CrS2 (I-42d) | LDA (remark: doubtful: the cells may be in different spin or electronic states, so their differences needn't come from the stated change) | magnetic moment: 0.6 μB per atom
Ti₄CrN₅ (I4/m, tetragonal) | HSE | magnetic moment: 0.3 μB per atom
CuPF₄ (Cmmm, orthorhombic), at 8 GPa | optB88-vdW | magnetic moment: 0.0 μB per atom
CuSe₂O₅ (C2/c, monoclinic), -1.5% biaxial strain in the (010) plane | LDA+U (remark: not the ground state) | magnetic moment: 0.0 μB per atom
NaTlNi₂O₃ (P2₁2₁2₁, orthorhombic) | r²SCAN | magnetic moment: 0.0 μB per atom
CrNbSe₄, sheet, -1.2% biaxial strain in its plane | GGA-PBEsol | magnetic moment: 0.4 μB per atom
Fe₂Co₂PtNi (Amm2, orthorhombic) | GGA-PBE | magnetic moment: 1.7 μB per atom
Mn₂P₂S₃Se₃ (Cm, monoclinic), -1.5% biaxial strain in the (001) plane, other dimensions held | PBE0 | magnetic moment: 0.0 μB per atom
MgNiCr₄O₈ (F4̄3m, cubic), +2.4% biaxial strain in the (111) plane | GGA-PBE | magnetic moment: 0.9 μB per atom
CaTiCo₁₀ (P6/mmm, hexagonal), -1.5% biaxial strain in the (0001) plane | GGA-PBE (remark: doubtful) | magnetic moment: 1.1 μB per atom
GdInN2 (R-3m), +3% biaxial strain in the (0001) plane, other dimensions held | r²SCAN | magnetic moment: 1.8 μB per atom
CaCo3Ge4O12 (C2) | PBE+U | magnetic moment: 0.5 μB per atom
MnCl2, sheet, on the lattice of CoCl2 | rVV10 | magnetic moment: 1.7 μB per atom
MnCoPt₃Ni₃ (P4̄m2, tetragonal), -0.75% biaxial strain in the (001) plane | GGA-PBEsol | magnetic moment: 0.0 μB per atom
Lu₂Mn₂O₇ (Fd3̄m, cubic) | PBE+U | magnetic moment: 0.5 μB per atom; vs experiment: saturation moment per atom = 0.4727 μB (powder, 5 K, magnetization versus field)
Ti₂MnFe (P4/mmm, tetragonal) | LDA | magnetic moment: 0.1 μB per atom
TiYO₃ (P3m1, trigonal) | GGA-PBE | magnetic moment: 0.2 μB per atom; vs experiment: TiYO3 (orthorhombic GdFeO3-type perovskite, Pnma): saturation moment per atom = 0.16 μB (single crystal, magnetometry)
LaEuP2O8 (I-4m2), +2% biaxial strain in the (110) plane, other dimensions held | GGA-PBEsol | magnetic moment: 0.5 μB per atom
CsRb₃Co₂O₅ (C2/c, monoclinic) | PBE+U | magnetic moment: 0.0 μB per atom
NbVO₄ (Pmn2₁, orthorhombic) | r²SCAN+rVV10 | magnetic moment: 0.3 μB per atom
MnB₂ (P6/mmm, hexagonal), on the lattice of TiB2 | GGA-PBEsol | magnetic moment: 0.7 μB per atom; vs experiment: unstrained MnB2 (P6/mmm): saturation moment per atom = 0.19 μB (per Mn atom, corrected for Mn3B4 impurity)
Fe₂PtPd₃Ni₂ (Amm2, orthorhombic), on the lattice of Fe2CoPd3Ni2 | vdW-DF2 | magnetic moment: 1.1 μB per atom
WReSe₄ (P6̄m2, hexagonal) | GGA-PBE | magnetic moment: 0.0 μB per atom
MnAu (R-3m) | LDA (VWN) (remark: not the ground state) | magnetic moment: 1.9 μB per atom
CuMnO2 (C2/m), +5.4% shear strain between [001] and [010] | r²SCAN (remark: not the ground state) | magnetic moment: 1.0 μB per atom
MnZnS₂ (Cm, monoclinic), +1.5% biaxial strain in the (001) plane | GGA-PBEsol | magnetic moment: 0.0 μB per atom
ordered Ni₃Ga₀.₅Al₀.₅ (P4/mmm, tetragonal), +3% biaxial strain in the (001) plane | GGA-PBE | magnetic moment: 0.1 μB per atom
La₂FeSiO₆ (P1̄, triclinic) | r²SCAN | magnetic moment: 0.0 μB per atom
Mn₄N (Pm3̄m, cubic) | r²SCAN | magnetic moment: 2.2 μB per atom; vs experiment: saturation moment per atom = 0.228 μB (ε, 77 K, magnetic measurement)
MnPtNi₆ (P4/mmm, tetragonal) | GGA-PBEsol | magnetic moment: 0.8 μB per atom
NiCr₂O₄ (Fd3̄m, cubic), -2.25% uniaxial strain along [001], other dimensions held | BLYP | magnetic moment: 0.6 μB per atom; vs experiment: unstrained NiCr2O4 (spinel, Fd-3m): saturation moment per atom = 0.043 μB
K₃V₃O₈ (P3̄m1, trigonal) | PBE+U | magnetic moment: 0.0 μB per atom